Li3PO4 (Pmn21), on the lattice of Li3VO4
functional: r2SCAN
remark: without LO-TO splitting
top optical phonon: 1027 cm⁻¹
observed: unstrained Li3PO4 (Pmn21): highest zone-centre phonon 1093 cm⁻¹ (powder, infrared absorption)

Al2CoNi2Ti (Amm2)
functional: EAM (force field)
remark: doubtful: it relaxed to a cell whose proportions differ from the given one's by over 8%; without LO-TO splitting
top optical phonon: 316 cm⁻¹

GeSi2 (I-4m2)
functional: PET-OMAD-S (machine-learned potential)
remark: without LO-TO splitting
top optical phonon: 474 cm⁻¹

hexagonal La2O3 (P-3m1), +3% biaxial strain in the (0001) plane, other dimensions held
functional: revPBE
remark: without LO-TO splitting
top optical phonon: 405 cm⁻¹
observed: unstrained La2O3 (P-3m1): highest zone-centre phonon 408 cm⁻¹ (single crystal, Raman spectroscopy)

2H-SnS2 (P-3m1)
functional: vdW-DF-cx
remark: without LO-TO splitting
top optical phonon: 328 cm⁻¹
observed: highest zone-centre phonon 339 cm⁻¹ (single crystal, room-temperature far-infrared reflectivity)

ordered Ge0.5Sn2.5N4 (I-4)
functional: PET-OMat-S (machine-learned potential)
remark: without LO-TO splitting
top optical phonon: 721 cm⁻¹

Al3Tl3Zr2 (P-4m2)
functional: PET-OMAD-S (machine-learned potential)
remark: without LO-TO splitting
top optical phonon: 244 cm⁻¹

C2MoSi (P6_3mc)
functional: r2SCAN
remark: without LO-TO splitting
top optical phonon: 780 cm⁻¹